Calculated properties

Q: What does SevenNet-l3i5 (machine-learned potential) give for Mg2Zn3CdO6 (Cm)?
A: The V/N is 13 Å3/atom.

Task: estimate the rev-vdW-DF2 result for ordered GeS0.5Se0.5 (Pmc2_1, No. 26).
Answer: V/N 22 Å3/atom

Q: What does PET-OMat-S (machine-learned potential) give for CoNiSi4 (P4/mmm, No. 123)?
A: The V/N is 13 Å3/atom.

Q: What does r2SCAN meta-GGA give for SnSi2Ge3 (I-4m2, No. 119)?
A: The V/N is 24 Å3/atom.

Q: What does PBEsol+U give for ordered Hf0.5Ti0.5O2 (I-4m2, No. 119)?
A: The V/N is 13 Å3/atom.

Q: What does r²SCAN+rVV10 give for rhombohedral lanthanum gallate?
A: The V/N is 12 Å3/atom.
In experiments on it, the volume is 11.91 Å³/atom (diffraction).

Task: estimate the DFT (PBE) result for LuZrPtAu3 (Cm).
Answer: V/N 19 Å3/atom

Q: What does r2SCAN meta-GGA give for CaPtGa (Pnma, No. 62)?
A: The V/N is 20 Å3/atom.
In experiments on it, the volume is 20.14 Å³/atom (diffraction).